DFT results

r2SCAN+rVV10 predicts that Ca2Au2Hg [P4/mbm] has a formation energy of -0.72 eV per atom.
r2SCAN+U predicts that YCrSbO6 [P-31c] has a magnetic moment per atom of 0.22 Bohr magnetons per atom.
r²SCAN predicts that V3Ru4Si (02-21) [R-3m] has a work function of 4.24 eV.
an optimally tuned hybrid (PBE-based) gives RbCuO [I4/mmm] a tuned amount of Fock exchange in the short range of 27.6 % and a quadratic spread of the Wannier function used to tune the functional of 1.23 Å².
HSEsol gives Cs16Hg7ZnI8Br24 [Cm] a calculated band-gap energy of 3.60 eV.
r2SCAN+rVV10 gives La2Ni2Ir (011) [Immm] (nonmagnetic calculation) a work function of 2.67 eV.
r²SCAN predicts that Pd12Au3Sb [P4/mmm] has an atomic volume of 15.7 Å³ per atom.
r²SCAN predicts that Y2Ni4Ga3 [Cmce] has a density of 7.43 g/cc, an energy relative to the most stable decomposition products of 51 meV atom⁻¹, a cohesion energy of 4.47 eV per atom and a DOS at the Fermi level of 0.54 per eV per atom.
r2SCANh predicts that rutile tin dioxide [P42/mnm] has a calculated lowest direct bandgap of 2.79 eV, a calculated Eg (with SOC) of 2.80 eV, a density of 6.98 g/cc and an energy relative to the most stable decomposition products of -522 meV atom⁻¹. As measured, it has a band gap of 3.6 eV (300 K, optical) and a density of 7 g/cm³ (tetragonal).
r²SCAN gives ZrTa3C4 (31-1) [C2/m] a work function of 3.34 eV.
r²SCAN predicts that Cu3Al4 (211) [Ia-3d] has a surface formation energy of 1.22 J/m².
r2SCAN+rVV10 gives La3Cu11 [Immm] a magnetic moment per atom of 0.00 Bohr magnetons per atom.
r²SCAN predicts that the (10-12) surface of ScCrC2 [P63/mmc] has an energy of hydrogen adsorption with the regularized-restored SCAN (r²SCAN) functional of -1.25 eV.
r²SCAN gives Sc3PN [Cmcm] a shear elastic modulus of 90 GPa and a Young's modulus (Y) of 218 GPa.
HSE predicts that La2ZnPtO6 [P21/c] has a calculated band-gap energy of 3.35 eV.
r²SCAN gives NdCu6In6 [Immm] (remark: 4f levels left out) a calculated band-gap energy of 0.00 eV.
HSE gives Cd3ZnS4 [Pmn21] a calculated lowest direct bandgap of 2.38 eV, a calculated Eg (with SOC) of 2.37 eV, a density of 4.59 g/cc and an energy relative to the most stable decomposition products of 5 meV atom⁻¹.
GGA-PBEsol predicts that Co7Ni2 [P-31m] has a ⟨γ⟩_Wulff of 2.618 J/m², a flatness of the equilibrium crystal shape of 1.03, an elongation of the equilibrium crystal shape of 1, a sphericity of the equilibrium crystal shape of 0.93 and a formation energy of a 5 nm nanoparticle of 0.225 eV per atom.
r²SCAN predicts that beta-NbPd3 has an atomic volume of 15.3 Å³ per atom. As measured, it has a volume of 15.06 Å³/atom (diffraction).
r²SCAN predicts that MgPdSi (10-13) [P63/mmc] (remark: perhaps lowered by a distortion) has a surface formation energy of 0.82 J/m².
the study of adsorption in HSE06 (starting from r2SCAN's structures) gives the (110) surface of chalcopyrite CdSiAs2 [I-42d] a HSE06 adsorption energy of CO of -0.29 eV.
r2SCAN+rVV10 gives MoGa31Sb8As24 [Cm] a compression modulus of 67 GPa.
HSE gives Cs4Ca3F10 [I4/mmm] a calculated band-gap energy of 8.41 eV.
HSE06 with spin-orbit coupling where it matters, at 300 K predicts that ZrTaN3 [Pnma] (carriers: electrons) has a density of states effective mass for electrons mde with the HSE06 hybrid functional of 1.02 m0.
r²SCAN predicts that MnFeSi2 (20-1) [P21] has a work function of 4.72 eV.
r²SCAN gives Ag3Au2Sn [R32] a compression modulus of 108 GPa.
r2SCAN+rVV10 gives K2B2S7 [C2/c] an elongation of the equilibrium crystal shape of 2.07, a flatness of the equilibrium crystal shape of 1.11, a fractional area of the dominant set of symmetry-equivalent faces on the Wulff polyhedron of 55 %, a ⟨γ⟩_Wulff of 0.296 J/m², a formation energy of a 5 nm nanoparticle of -0.718 eV per atom and a sphericity of the equilibrium crystal shape of 0.85.
HSEsol gives Zn7Sn8BiAs16 [P1] a magnetic moment per atom of 0.00 Bohr magnetons per atom.
r²SCAN gives α-Zn3(PO4)2 [C2/c] a magnetic moment per atom of 0.00 Bohr magnetons per atom.
r²SCAN gives LiGaGe [P63mc] a calculated band-gap energy of 0.00 eV.
r2SCAN+rVV10 gives CsLaTe2 [R-3m] a magnetic moment per atom of 0.00 Bohr magnetons per atom.
r²SCAN gives CoPt7 (111) [Fm-3m] a surface formation energy of 1.70 J/m².